PET-OMat-S (machine-learned potential) gives trigonal GeHfSe$_6$Zr in P3m1, trigonal a volume of 22.5 Å³ per atom.
rev-vdW-DF2 predicts that monoclinic HfS$_3$SeTi in Cm, monoclinic has a density of electronic states g(E) within roughly 0.2 eV on either side of the Fermi level of 0.099 states/eV per atom.
r²SCAN gives monoclinic Nb$_2$Se$_3$ in P2$_1$/m, monoclinic (+3.6% (100) biaxial strain, out-of-plane dimension fixed) a density of electronic states g(E) within roughly 0.2 eV on either side of the Fermi level of 0.517 states/eV per atom, a strain energy of 27.27 meV/atom and a mean biaxial stress (tension positive) of 5.304 GPa.
RPA@PBEsol gives cubic CoCr$_2$Ge in F$\bar{4}$3m, cubic (remark: doubtful: it includes the strain energy of another functional's geometry) an E$_{form}$ of 0.01 eV per atom.
rVV10 gives monoclinic C$_{10}$H$_{16}$N$_2$O$_3$Se$_4$ in C2/c, monoclinic a volume of 11.1 Å³ per atom.
LDA predicts that AuSn4P2 in C2/m has a calculated electronic band gap of 0.00 eV.
MACE-MPA-0 (machine-learned potential) gives cubic Fe$_3$Mo in Pm$\bar{3}$m, cubic a volume of 11.6 Å³ per atom.
r²SCAN gives hexagonal Ag$_3$Sn in P6$_3$/mmc, hexagonal a reflectivity at 589 nm of 71.85 %, a refractive index n (λ = 589 nm) of 2.084, a k at 589 nm of 4.484 and a k at 193 nm of 1.503.
r²SCAN gives orthorhombic O$_3$SnTi in Amm2, orthorhombic a directional harmonic mean hole mass ⟨1/m$_h$*⟩⁻¹ of 0.485 mₑ.
LDA gives Ca2NCl in R-3m (+4.5% shear strain between [1-100] and [11-20]) (remark: doubtful) a CBM effective mass of 0.54 mₑ.
PET-OMAD-S (machine-learned potential) gives LiCd3Ta2Pd18 in I4mm a Voigt–Reuss–Hill shear modulus of 62.42 GPa, an E$_{VRH}$ of 166.8 GPa, a C$_{11}$ of 282.5 GPa, a C$_{12}$ of 90.64 GPa, a C$_{13}$ of 142.7 GPa and a C$_{33}$ of 209.9 GPa.
sX-LDA predicts that orthorhombic F$_{14}$In$_2$SbSc$_3$ in Imm2, orthorhombic (15 GPa) has a calculated electronic band gap of 3.91 eV.
HSE06 gives orthorhombic AgAl$_2$Pd$_6$ in Fmmm, orthorhombic a volume of 14.9 Å³ per atom.
HSE06 predicts that trigonal Al$_4$AsGa$_2$P$_5$ in P3m1, trigonal (biaxially strained by -3% in the (0001) plane) has a calculated smallest direct gap of 2.924 eV, an optical transition energy (median) of 5.810 eV, a strain energy of 25.00 meV/atom and a mean biaxial stress (tension positive) of -6.442 GPa.
vdW-DF2 predicts that orthorhombic Hg$_4$SeTe$_4$Zn in Imm2, orthorhombic (remark: doubtful: it includes the strain energy of another functional's geometry) has an E$_{form}$ of -0.14 eV per atom.
PBEsol+DMFT predicts that beta-cobalt has a largest paramagnetic-state d-shell local moment at long times of 0.615 μ_B, a max. d-shell μ$_{inst}$ of 1.577 μ_B and a quasiparticle mass enhancement factor m*/m$_b$ of 1.984.
PBEsol gives RuSn2 in I4/mcm (-2.4% uniaxial strain along [100]) a density of electronic states g(E) within roughly 0.2 eV on either side of the Fermi level of 0.600 states/eV per atom, a strain energy of 6.366 meV/atom and a uniaxial stress (tension positive) of -4.352 GPa.
DD-RSH-CAM gives triclinic C$_{26}$H$_{12}$S$_8$ in P$\bar{1}$, triclinic (remark: doubtful: the cell may not be fully relaxed) a calculated electronic band gap of 2.79 eV.
HSE06 gives monoclinic Se$_7$Y$_2$Zr$_2$ in C2/m, monoclinic a calculated electronic band gap of 1.93 eV.
PET-OMAD-S+D3(BJ) (machine-learned potential) gives rhombohedral F$_6$GaTl in R$\bar{3}$, rhombohedral (biaxially strained by +3% in the (0001) plane) a volume of 13.7 Å³ per atom.
PBEsol gives hcp ruthenium metal in P6$_3$/mmc, hexagonal (biaxially strained by +1.6% in the (0001) plane) a volume of 13.6 Å³ per atom. As measured, unstrained Ru (P63/mmc) has a volume of 13.57 Å³/atom (diffraction).
AM05 gives BaNi4O8 in R-3m a net magnetization of 0.14 Bohr magnetons per atom.
r²SCAN gives orthorhombic InS$_2$Y in Cmme, orthorhombic a density of electronic states g(E) within roughly 0.4 eV on either side of the Fermi level of 0.137 states/eV per atom.
rigid-ion Morse (force field) gives tetragonal calcium orthostannate in I4/mmm, tetragonal (16 GPa) a C$_{44}$ of 43.76 GPa, an isotropic Poisson ratio (VRH) of 0.336, a polycrystalline longitudinal sound velocity of 7.762 km/s, a polycrystalline shear wave velocity of 3.859 km/s and a Debye temperature Θ$_D$ from the average sound velocity of 556.9 K.